Within the Hubbard-I limit (on PBEsol, with multiplets scaled as the lanthanides' are), UAsS in P4/nmm is found to have a f ion's valence in the Hubbard-I limit of 3 and an energy to bring an electron from the filled bands into the f shell, in the Hubbard-I limit of 5.2 eV.
Within the Hubbard-I limit (on PBEsol, with multiplets scaled to measurement), YbOBr in Pmmn is found to have a f ion's valence in the Hubbard-I limit of 3 and an energy to bring an electron from the filled bands into the f shell, in the Hubbard-I limit of 3.7 eV.
TmMg3 in P63/mmc was studied in the Hubbard-I limit (on PBEsol, with multiplets scaled to measurement), where its f ion's valence in the Hubbard-I limit equals 3 and its energy to bring an electron from the filled bands into the f shell, in the Hubbard-I limit equals 1.2 eV.
NpGa6 in P4/nbm was studied in the Hubbard-I limit (on PBEsol, with multiplets scaled as the lanthanides' are), where its f ion's valence in the Hubbard-I limit equals 3 and its energy to bring an electron from the filled bands into the f shell, in the Hubbard-I limit equals 3.2 eV.
Within the Hubbard-I limit (on PBEsol, with multiplets scaled as the lanthanides' are), C15 NpOs2 is found to have a f ion's valence in the Hubbard-I limit of 4 and an energy to bring an electron from the filled bands into the f shell, in the Hubbard-I limit of 0.1 eV.
Within the Hubbard-I limit (on PBEsol, with multiplets scaled to measurement), SrEuSe2 in I41/amd is found to have a f ion's valence in the Hubbard-I limit of 2.
Within the Hubbard-I limit (on PBEsol, with multiplets scaled to measurement), EuSi(PO4)2 in C2/m is found to have a f ion's valence in the Hubbard-I limit of 2.
Within the Hubbard-I limit (on PBEsol, with multiplets scaled to measurement), La3SmAl2 in Pmc21 is found to have a f ion's valence in the Hubbard-I limit of 3 and an energy to bring an electron from the filled bands into the f shell, in the Hubbard-I limit of 0.7 eV.
Within the Hubbard-I limit (on PBEsol, with multiplets scaled to measurement), Eu2InN in Cmcm is found to have a f ion's valence in the Hubbard-I limit of 2.
Within the Hubbard-I limit (on PBEsol, with multiplets scaled as the lanthanides' are), USeS in Pnma is found to have a f ion's valence in the Hubbard-I limit of 4 and an energy to bring an electron from the filled bands into the f shell, in the Hubbard-I limit of 0.8 eV.
USbN in P4/nmm was studied in the Hubbard-I limit (on PBEsol, with multiplets scaled as the lanthanides' are), where its f ion's valence in the Hubbard-I limit equals 4 and its energy to bring an electron from the filled bands into the f shell, in the Hubbard-I limit equals 1.4 eV.
Within the Hubbard-I limit (on PBEsol, with multiplets scaled as the lanthanides' are), USbS in I4/mmm is found to have a f ion's valence in the Hubbard-I limit of 3 and an energy to bring an electron from the filled bands into the f shell, in the Hubbard-I limit of 4.7 eV.
Ce3Ta2N6 in I4/mmm was studied in the Hubbard-I limit (on PBEsol, with multiplets scaled to measurement), where its f ion's valence in the Hubbard-I limit equals 3 and its energy to bring an electron from the filled bands into the f shell, in the Hubbard-I limit equals 5.2 eV.
Within the Hubbard-I limit (on PBEsol, with multiplets scaled as the lanthanides' are), USi in Imma is found to have a f ion's valence in the Hubbard-I limit of 3 and an energy to bring an electron from the filled bands into the f shell, in the Hubbard-I limit of 3.1 eV.
Within the Hubbard-I limit (on PBEsol, with multiplets scaled to measurement), SmZrF7 in P21 is found to have a f ion's valence in the Hubbard-I limit of 3 and an energy to bring an electron from the filled bands into the f shell, in the Hubbard-I limit of 6.3 eV.
UHf2ZrN4 in R-3m was studied in the Hubbard-I limit (on PBEsol, with multiplets scaled as the lanthanides' are), where its f ion's valence in the Hubbard-I limit equals 4 and its energy to bring an electron from the filled bands into the f shell, in the Hubbard-I limit equals 0.1 eV.
EuHfO3 in Pnma was studied in the Hubbard-I limit (on PBEsol, with multiplets scaled to measurement), where its f ion's valence in the Hubbard-I limit equals 2.
U3Sb2As3 in P21/m was studied in the Hubbard-I limit (on PBEsol, with multiplets scaled as the lanthanides' are), where its f ion's valence in the Hubbard-I limit equals 4 and its energy to bring an electron from the filled bands into the f shell, in the Hubbard-I limit equals 0.1 eV.
Within the Hubbard-I limit (on PBEsol, with multiplets scaled to measurement), Li3NdBi2 in P-3m1 is found to have a f ion's valence in the Hubbard-I limit of 3 and an energy to bring an electron from the filled bands into the f shell, in the Hubbard-I limit of 1.9 eV.
Within the Hubbard-I limit (on PBEsol, with multiplets scaled as the lanthanides' are), PuCoC2 in Amm2 is found to have a f ion's valence in the Hubbard-I limit of 3 and an energy to bring an electron from the filled bands into the f shell, in the Hubbard-I limit of 2.8 eV.
KYbO2 in P63/mmc was studied in the Hubbard-I limit (on PBEsol, with multiplets scaled to measurement), where its f ion's valence in the Hubbard-I limit equals 3 and its energy to bring an electron from the filled bands into the f shell, in the Hubbard-I limit equals 4.2 eV.
YbFe4Ge2 in P42/mnm was studied in the Hubbard-I limit (on PBEsol, with multiplets scaled to measurement), where its f ion's valence in the Hubbard-I limit equals 3 and its energy to bring an electron from the filled bands into the f shell, in the Hubbard-I limit equals 0.6 eV.
Within the Hubbard-I limit (on PBEsol, with multiplets scaled as the lanthanides' are), UBC in Cmcm is found to have a f ion's valence in the Hubbard-I limit of 4 and an energy to bring an electron from the filled bands into the f shell, in the Hubbard-I limit of 1.1 eV.
Within the Hubbard-I limit (on PBEsol, with multiplets scaled to measurement), CaEu3Se4 in Cmmm is found to have a f ion's valence in the Hubbard-I limit of 2.